According to HSE06, cadmium indium selenide (space group I-42m, No. 121) has a theoretical band gap of 1.66 eV. Measurements on CdIn2Se4 (P-42m) find a band gap of 1.55 eV (photocurrent spectral response in a photoelectrochemical cell).
At the HSE06 level, Li3WF7 (lithium tungsten fluoride) (space group R3m, No. 160) shows a theoretical band gap of 3.31 eV.
At the HSE06 level, Pd6AlSb (palladium aluminum antimonide) (space group P4/mmm, No. 123) shows a theoretical band gap of 0.00 eV.
At the r2SCAN level, La2NbIr4Si3 (space group P-4m2) shows a theoretical band gap of 0.00 eV.
At the HSE06 level, Ni6GaAs (space group P4/mmm) shows a theoretical band gap of 0.00 eV.
According to r2SCAN, Sc4NiC2 (scandium nickel carbide) (space group Cmcm, No. 63) has a theoretical band gap of 0.00 eV.
At the HSE06 level, ZnSnSi2O6 (space group C2/c, No. 15) shows a theoretical band gap of 4.25 eV.
At the HSE06 level, Cs2TiI4 (cesium titanium iodide) (space group Fmmm, No. 69) shows a theoretical band gap of 2.54 eV.